{"compound": "beta-ZnMoO4", "system": "As_Zn, 1-in-4 replacement", "method": "HSE06", "remark": "doubtful: differences from other cells or methods may come from unequal k-meshes, smearings or other settings", "largest on-site spin moment [μB]": 0.488}
{"compound": "Co2P2O7", "space_group": "P21/c", "system": "(0 1 0)-oriented surface, 9.7 Å thick film", "method": "HISS", "remark": "not the ground state", "largest on-site spin moment [μB]": 2.717}
{"compound": "L12 Ni3Sn", "space_group": "Pm-3m", "system": "Cr substituting for Sn, 1 in 8", "method": "HSE06", "largest on-site spin moment [μB]": 3.282}
{"compound": "double perovskite NaLa2RuO6", "method": "r2SCAN", "remark": "not the ground state", "largest on-site spin moment [μB]": 1.773, "lab value": "ordered moment = 1.87 μB (for Ru, at 4 K, by neutron diffraction, on a powder)"}
{"compound": "CoAs2O6", "space_group": "P-31m", "system": "(11-20) surface, 4.8 Å film", "method": "HISS", "remark": "not the ground state", "largest on-site spin moment [μB]": 2.687}
{"compound": "Sr3ZrFe2O9", "space_group": "P-3m1", "method": "HSE12s", "largest on-site spin moment [μB]": 3.862}
{"compound": "CsVI3", "space_group": "P63/mmc", "system": "(10-10)-oriented surface, 20.7 Å thick film", "method": "PBEsol", "remark": "not the ground state", "largest on-site spin moment [μB]": 2.699}
{"compound": "Cs2OsCl6", "space_group": "Fm-3m", "method": "HSE06", "largest on-site spin moment [μB]": 1.557}
{"compound": "InAl3P3As", "space_group": "Pmm2", "system": "neutral Al vacancy (site 3 of 3), 32-atom cell", "method": "PBEsol", "largest on-site spin moment [μB]": 0.152}
{"compound": "MgLa2VO6", "space_group": "R-3", "method": "r2SCAN", "largest on-site spin moment [μB]": 0.832}
{"compound": "Y2NiF8", "space_group": "C2/m", "system": "(1 1 0)-oriented surface, 11.0 Å thick film", "method": "LDA", "largest on-site spin moment [μB]": 1.680}
{"compound": "scheelite-type SrMoO4", "system": "Sr-site vanadium, 1-in-8 replacement", "method": "PBEsol", "remark": "doubtful: two programs disagree under PBEsol", "largest on-site spin moment [μB]": 2.013}